DFT results

Q: What does HSE06 hybrid DFT give for CaSiN2 (space group Pna21)?
A: The theoretical min. direct gap is 4.83 eV and the D_calc is 3.22 g/cm³.
When CaSiN2 (Pbca) is measured, the optical gap is 4.5 eV (at an unstated temperature, by diffuse reflectance).